Q: What does DFT-HSE06 give for CuNb3O8 (Ibam)?
A: The theoretical minimum vertical gap between the valence and conduction bands is 1.95 eV.
When CuNb3O8 (P21/c) is measured, the smallest direct gap is 1.45 eV (powder, optical absorption edge).

Q: What does DFT-HSE06 give for NaBeB3O6 (Pna2_1)?
A: The theoretical minimum vertical gap between the valence and conduction bands is 7.20 eV.

Q: What does DFT-HSE06 give for BeZn8As6 (P-1)?
A: The theoretical minimum vertical gap between the valence and conduction bands is 1.17 eV.

Task: estimate the DFT-HSE06 result for Rb7Th2PSe10 (Cm).
Answer: theoretical minimum vertical gap between the valence and conduction bands 2.58 eV and theoretical Eg (with SOC) 2.56 eV

Task: estimate the DFT-HSE06 result for Pd3SnO8 (P2_1/c).
Answer: theoretical minimum vertical gap between the valence and conduction bands 1.78 eV

Task: estimate the DFT-HSE06 result for V2CO (R-3m).
Answer: theoretical minimum vertical gap between the valence and conduction bands 0.91 eV

Q: What does DFT-HSE06 give for full-Heusler Fe2TiGe?
A: The theoretical minimum vertical gap between the valence and conduction bands is 1.79 eV.

Task: estimate the HSE06+D3 result for LiAgAl2S4 (I-4).
Answer: theoretical minimum vertical gap between the valence and conduction bands 4.23 eV, density 3.14 g cm⁻³ and signed distance to the hull of all other phases (positive above) -1 meV/atom

Task: estimate the DFT-HSE06 result for PbHf3O8 (Immm).
Answer: theoretical minimum vertical gap between the valence and conduction bands 3.10 eV, density 9.35 g cm⁻³ and signed distance to the hull of all other phases (positive above) 45 meV/atom

Task: estimate the DFT-HSE06 result for Cs5RbIn2Bi2As2 (C2/m).
Answer: theoretical minimum vertical gap between the valence and conduction bands 1.13 eV and theoretical Eg (with SOC) 0.82 eV

Task: estimate the DFT-HSE06 result for ZnAl2SnSb4 (I-42m).
Answer: theoretical minimum vertical gap between the valence and conduction bands 1.16 eV

Task: estimate the DFT-HSE06 result for Hg5CdS6 (C2).
Answer: theoretical minimum vertical gap between the valence and conduction bands 2.52 eV, density 6.94 g cm⁻³ and signed distance to the hull of all other phases (positive above) 21 meV/atom

Q: What does DFT-HSE06 give for Li6Zn13O16 (P-43n)?
A: The theoretical minimum vertical gap between the valence and conduction bands is 3.17 eV.

Q: What does DFT-HSE06 give for FeSeS (Pbca)?
A: The theoretical minimum vertical gap between the valence and conduction bands is 2.04 eV.

Task: estimate the DFT-HSE06 result for Al6Ge5 (R-3c).
Answer: theoretical minimum vertical gap between the valence and conduction bands 1.12 eV

Q: What does HSEsol give for RhSiTe (P2_1/c)?
A: The theoretical minimum vertical gap between the valence and conduction bands is 1.35 eV, the theoretical Eg (with SOC) is 1.00 eV, the density is 7.77 g cm⁻³ and the signed distance to the hull of all other phases (positive above) is 15 meV/atom.

Task: estimate the DFT-HSE06 result for Cs3SbTe4 (Pnma).
Answer: theoretical minimum vertical gap between the valence and conduction bands 1.52 eV

Q: What does DFT-HSE06 give for PbTeO4 (P2_1/c)?
A: The theoretical minimum vertical gap between the valence and conduction bands is 3.20 eV.

Task: estimate the DFT-HSE06 result for BiSbTe4 (P3m1).
Answer: theoretical minimum vertical gap between the valence and conduction bands 0.79 eV

Task: estimate the r2SCANh result for KHI2 (R-3m).
Answer: theoretical minimum vertical gap between the valence and conduction bands 4.95 eV, theoretical Eg (with SOC) 4.76 eV, density 2.66 g cm⁻³ and signed distance to the hull of all other phases (positive above) 45 meV/atom

Task: estimate the DFT-HSE06 result for Ca3Ta4Nb2O12 (Cmm2).
Answer: theoretical minimum vertical gap between the valence and conduction bands 2.16 eV

Task: estimate the r2SCAN+rVV10 result for CuHgZnBr5 (C222).
Answer: theoretical minimum vertical gap between the valence and conduction bands 0.62 eV

Q: What does DFT-HSE06 give for Li2Ti3Pd2AuInAl2 (Imm2)?
A: The theoretical minimum vertical gap between the valence and conduction bands is 0.95 eV, the theoretical Eg (with SOC) is 0.94 eV, the density is 6.99 g cm⁻³ and the signed distance to the hull of all other phases (positive above) is 52 meV/atom.

Q: What does DFT-HSE06 give for GaGeO3 (P-31m)?
A: The theoretical minimum vertical gap between the valence and conduction bands is 3.86 eV.